compound	symmetry	case	theory	result	experiment
6H-zinc sulphide	-	tantalum substituting for zinc (TaZn) (site 3 of 3), on 1 of 18 sublattice sites	DFT-r2SCAN	lattice constant a 3.822 Å; lattice constant c 18.75 Å; mean distance from the doped site to its 4 nearest neighbours 2.392 Å; change in volume per atom 1.213 %	-
hexagonal diamond silicon	-	substitutional cobalt (CoSi), on 1 of 36 sublattice sites	DFT-r2SCAN	lattice constant a 3.824 Å; lattice constant c 6.294 Å; mean distance from the doped site to its 4 nearest neighbours 2.244 Å; change in volume per atom -0.980 %	-
chalcopyrite copper gallium selenide	I-42d	cadmium substituting for copper (CdCu), 10% Cd doping	DFT-r2SCAN	lattice constant a 5.654 Å; lattice constant c 11.23 Å; mean distance from the doped site to its 4 nearest neighbours 2.634 Å; change in volume per atom 2.864 %	-
strontium carbonate	Ama2	germanium substituting for carbon (GeC), on 1 of 6 sublattice sites	DFT-r2SCAN	lattice constant a 9.237 Å; lattice constant b 7.015 Å; lattice constant c 4.503 Å; mean distance from the doped site to its 3 nearest neighbours 1.724 Å; change in volume per atom 3.744 %	-
CeOBiS2	P4/nmm	-	DFT-PBEsol	lattice constant a 3.958 Å; lattice constant c 13.40 Å; density 6.792 g/cm³; mean distance to the nearest neighbour 2.533 Å; shortest distance between two atoms 2.330 Å	a = 4.019, c = 13.573 Å (single crystal, 293 K, single-crystal X-ray diffraction)
MnK2H6	Fm-3m	-	DFT-PBEsol	lattice constant a 8.071 Å; density 1.758 g/cm³; mean distance to the nearest neighbour 1.917 Å; mean distance from K to its 12 nearest neighbours 2.878 Å	-
NiIr9Fe2	P4/mmm	-	DFT-PBEsol	lattice constant a 3.745 Å; lattice constant c 11.27 Å	-
ZrPtPdIn	F-43m	-	DFT-r2SCAN	lattice constant a 6.593 Å; density 11.77 g/cm³; mean distance to the nearest neighbour 2.855 Å; shortest distance between two atoms 2.855 Å	-
ZnCu2SiSe2Te2	Fmm2	gallium substituting for silicon (GaSi), on 1 of 4 sublattice sites	DFT-r2SCAN	lattice constant a 7.988 Å; lattice constant b 8.249 Å; lattice constant c 11.62 Å; mean distance from the doped site to its 4 nearest neighbours 2.518 Å; change in volume per atom 0.468 %	-
GaCu2AuTe4	I-42m	-	DFT-r2SCAN	lattice constant a 6.054 Å; lattice constant c 11.91 Å	-
ZrMo2SiC4	P3m1	In substituting for Zr, 1 in 4	DFT-r2SCAN	lattice constant a 3.424 Å; lattice constant c 10.22 Å; mean distance from the doped site to its 4 nearest neighbours 2.240 Å; change in volume per atom 0.530 %	-
Zn3S2Se	P31m	Sb substituting for Zn (next to 4 S), 5.56% Sb	DFT-r2SCAN	lattice constant a 6.736 Å; lattice constant c 6.474 Å; mean distance from the doped site to its 4 nearest neighbours 2.746 Å; change in volume per atom 2.898 %	-
β′-molybdenum(VI) oxide	P21/c	hafnium substituting for molybdenum (HfMo) (site 2 of 2), on 1 of 8 sublattice sites	DFT-r2SCAN	lattice constant a 7.425 Å; lattice constant b 7.738 Å; lattice constant c 10.77 Å; mean distance from the doped site to its 4 nearest neighbours 2.034 Å; change in volume per atom 4.661 %	-
Ag4Cu3	I4mm	-	DFT-r2SCAN	lattice constant a 2.852 Å; lattice constant c 25.47 Å; density 9.975 g/cm³; mean distance to the nearest neighbour 2.647 Å; shortest distance between two atoms 2.464 Å	-
Ga3Au4Sb3	P3m1	indium substituting for gold (InAu) (site 3 of 4), on 1 of 12 sublattice sites	DFT-r2SCAN	lattice constant a 4.443 Å; lattice constant c 13.16 Å; mean distance from the doped site to its 8 nearest neighbours 2.935 Å; change in volume per atom 1.745 %	-
Mo2SSe2Te	Pmn21	-	r2SCAN+rVV10	lattice constant a 3.325 Å; lattice constant b 13.34 Å; lattice constant c 5.741 Å	-
CuRbO2	Cmcm	-	DFT-HSE06	lattice constant a 4.886 Å; lattice constant b 11.94 Å; lattice constant c 5.394 Å; density 3.822 g/cm³; mean distance to the nearest neighbour 2.062 Å; shortest distance between two atoms 1.812 Å	a = 4.78, b = 12.02, c = 5.43 Å (diffraction, on the paper's own axes)
palmierite-type Nb2Ba3O8	-	hafnium substituting for barium (HfBa) (4-fold site), on 1 of 6 sublattice sites	DFT-r2SCAN	lattice constant a 6.077 Å; lattice constant c 20.43 Å; mean distance from the doped site to its 4 nearest neighbours 2.062 Å; change in volume per atom -3.864 %	-
C49 zirconium disilicide	-	iron substituting for silicon (FeSi) (next to 2 Si and 6 Zr), on 1 of 36 sublattice sites	DFT-r2SCAN	lattice constant a 3.702 Å; lattice constant b 14.78 Å; lattice constant c 3.672 Å; mean distance from the doped site to its 8 nearest neighbours 2.712 Å; change in volume per atom -0.076 %	-
Zr6IrSb2	P31m	-	DFT-r2SCAN	lattice constant a 7.865 Å; lattice constant c 3.675 Å	-
2H delafossite cuprous aluminate	-	rhodium substituting for copper (RhCu), 25% Rh doping	DFT-r2SCAN	lattice constant a 2.824 Å; lattice constant c 11.49 Å; mean distance from the doped site to its 2 nearest neighbours 2.039 Å; change in volume per atom 0.249 %	-
WZr3N6	Cmc21	molybdenum substituting for tungsten (MoW), on 1 of 4 sublattice sites	DFT-r2SCAN	lattice constant a 8.589 Å; lattice constant b 10.93 Å; lattice constant c 5.318 Å; mean distance from the doped site to its 4 nearest neighbours 1.853 Å; change in volume per atom -0.121 %	-
Ti2Ru3Ir3Al4	Imm2	Fe substituting for Ir (next to 6 Al, 4 Ir, 2 Ru and 2 Ti), 1 in 6	DFT-r2SCAN	lattice constant a 4.225 Å; lattice constant b 4.262 Å; lattice constant c 18.09 Å; mean distance from the doped site to its 14 nearest neighbours 2.755 Å; change in volume per atom -1.006 %	-
HfZrS2Se2	P21/m	-	HSE06+D3	lattice constant a 6.399 Å; lattice constant b 3.697 Å; lattice constant c 12.46 Å; density 5.542 g/cm³; mean distance to the nearest neighbour 2.577 Å; β of the conventional cell 90.93 °	-
In7P5As2	I-4m2	Pb substituting for In (site 2 of 4), 1 in 14	DFT-r2SCAN	lattice constant a 4.242 Å; lattice constant c 41.98 Å; mean distance from the doped site to its 4 nearest neighbours 2.742 Å; change in volume per atom 1.776 %	-
CdCN2	R-3m	Sc substituting for Cd, 1 in 13	DFT-r2SCAN	lattice constant a 3.538 Å; lattice constant c 14.59 Å; mean distance from the doped site to its 6 nearest neighbours 2.220 Å; change in volume per atom -0.294 %	-
Zn2CdS3	Imm2	-	DFT-HSE06	lattice constant a 3.925 Å; lattice constant b 11.82 Å; lattice constant c 5.597 Å; density 4.339 g/cm³; mean distance to the nearest neighbour 2.379 Å; shortest distance between two atoms 2.348 Å	-
Ni2GdO4	I41/a	zinc substituting for nickel (ZnNi), on 1 of 8 sublattice sites	DFT-PBEsol	lattice constant a 5.594 Å; lattice constant c 9.566 Å; mean distance from the doped site to its 4 nearest neighbours 1.981 Å; change in volume per atom 1.254 %	-
In5ZnRh2	P42/m	-	DFT-r2SCAN	lattice constant a 6.903 Å; lattice constant c 7.203 Å	-
Al2CuIrRu2	P4/mmm	-	DFT-r2SCAN	lattice constant a 2.964 Å; lattice constant c 8.965 Å	-
trilayer nickelate La438	-	chromium substituting for nickel (CrNi) (site 1 of 2), on 1 of 6 sublattice sites	DFT-r2SCAN	lattice constant a 3.978 Å; lattice constant c 26.11 Å; mean distance from the doped site to its 4 nearest neighbours 1.971 Å; change in volume per atom 1.599 %	-
In5Hf4Mg	P4/mmm	-	DFT-r2SCAN	lattice constant a 3.109 Å; lattice constant c 22.27 Å	-